[r²SCAN] orthorhombic Hg₂ZnS₃(110) (Cmc2₁): surface energy σ = 0.28 J m-2
[r²SCAN] monoclinic MnFeP₂ (P2₁/m): average volume per atom = 11.8 Å^3/atom
[r²SCAN] kagome iron monostannide(303̄1): WF = 4.29 eV; vs experimental value: FeSn (hexagonal kagome (alternating Fe3Sn and Sn2 layers), P6/mmm): work function 4.1 eV (film, (0001) face, secondary electron cut-off photoemission)
[r²SCAN] monoclinic Ho₂GaSi(012) (P2₁/m): surface energy σ = 1.22 J m-2
[rev-vdW-DF2] Sb3Te2S (P-3m1): volumetric mass density = 6.00 g cm⁻³, energy above the convex hull of competing phases = 7 meV per atom, DOS at E_F = 0.01 per eV per atom
[r2SCAN+rVV10] chalcopyrite AuInTe₂: bulk modulus B_0 = 52 GPa
[AFQMC on cohesion (with the RPA's size correction)] SrW2O6 (C2/m): auxiliary-field QMC cohesive energy E_coh = 6.456 eV per atom, correlation share of E_coh = 47 %
[r²SCAN] tetragonal LiAu₇Al₂ (I4/mmm): volumetric mass density = 13.56 g cm⁻³, energy above the convex hull of competing phases = 7 meV per atom, atomization energy per atom = 3.59 eV per atom, DOS at E_F = 0.27 per eV per atom
[HSE] monoclinic MgSiAsP (Cc): calculated bandgap energy = 1.83 eV
[HSE] ZnSn(BO3)2 (R-3): calculated bandgap energy = 5.14 eV
[r²SCAN] tetragonal BaNi₂P₂ (I4/mmm): bulk modulus B_0 = 81 GPa
[r²SCAN] infinite-layer SrCuO₂(100): surface energy σ = 1.18 J m-2
[r²SCAN] tetragonal Ba₂MnO₄ (I4/mmm): maximum atomic magnetic moment μ_max = 2.48 μ_B, magnetization = 0.00 T, min(E_non-FM) − E_FM = -40 meV per magnetic atom
[an optimally tuned hybrid with spin-orbit coupling] monoclinic PZT 75/25 (Pb₄Zr₃TiO₁₂) (Pm): calculated bandgap energy = 3.89 eV
[r2SCAN+U] rhombohedral ZnFe(CO₃)₂ (R3̄): average volume per atom = 9.6 Å^3/atom
[the RPA on the bulk modulus (on r2SCAN's orbitals)] monoclinic Cu₂Ga₂Se₃S (C2): B_0 (RPA) = 70.1 GPa
[HSE] layered perovskite distrontium titanate: calculated bandgap energy = 3.57 eV; vs experimental value: band gap 3.33 eV (Ruddlesden-Popper n=1 layered perovskite, tetragonal, powder, UV-Vis diffuse reflectance)
[r²SCAN] tetragonal MgGa₂SnN₄ (I4̄): volumetric mass density = 5.60 g cm⁻³, energy above the convex hull of competing phases = 34 meV per atom, atomization energy per atom = 4.27 eV per atom
[HSE] monoclinic CsLi₂(OH)₃ (P2₁/m): calculated bandgap energy = 5.92 eV
[r²SCAN] Co25Al4 (I-43m), (110) surface: WF = 4.61 eV
[r2SCAN+rVV10] monoclinic YSb₃S₆ (P2₁/m): total magnetic moment per atom = 0.00 μ_B/atom
[r2SCAN+DMFT at 600 K, paramagnetic] O'3-sodium nickel dioxide (C2/m), double counting: following, bands: r2scan, kelvin: 600: largest PM-state long-lived site magnetic moment along one axis calculated with DMFT = 0.98 μ_B
[r2SCAN+rVV10] Ca6HfSe8 (Fm-3m): shear modulus of elasticity = 33 GPa, modulus of elasticity = 80 GPa
[HSE] antiperovskite Li₃SeF: calculated bandgap energy = 5.01 eV